Calculated properties

crystal & symmetry & theory & atomic volume [Å³ per atom] & observed \\
\hline
Ti3GeN4O2 & P1 & MACE-MPA-0 (machine-learned potential) & 16.2 & - \\
AlGaO3 & R3c & DFT (PBEsol) & 9.1 & - \\
Tl2As2TiS6 & P-3 & DFT (PBE) & 25.5 & - \\
In2GaSe3 & Cm & PBE+D3(BJ) & 27.5 & - \\
PtSn4 & Ccce & PET-OMat-S (machine-learned potential) & 24.8 & volume = 23.39 Å³/atom (diffraction) \\
yttrium diboride & Cmmm & DFT (PBEsol) & 11.8 & YB2 (P6/mmm): volume = 11.98 Å³/atom (diffraction) \\
Cu3Sn & P63/mmc & SevenNet-0 (machine-learned potential) & 14.5 & Cu3Sn (Cmcm): volume = 14.29 Å³/atom (293 K, diffraction) \\
InSn & C2/m & DFT (PBEsol) & 25.8 & - \\
ordered Hf0.5Zr0.5Cl4 & P2 & PBE+D3(BJ) & 27.4 & - \\
ordered TaAs0.75P0.25 & C2 & PET-MAD-S 1.6 (machine-learned potential) & 16.9 & - \\
ordered In0.5Ga0.5Se0.5Te0.5 & R3m & r2SCAN+D3(BJ) & 30.0 & - \\
HfSnGe2O8 & P2/m & MACE-MPA-0 (machine-learned potential) & 11.2 & - \\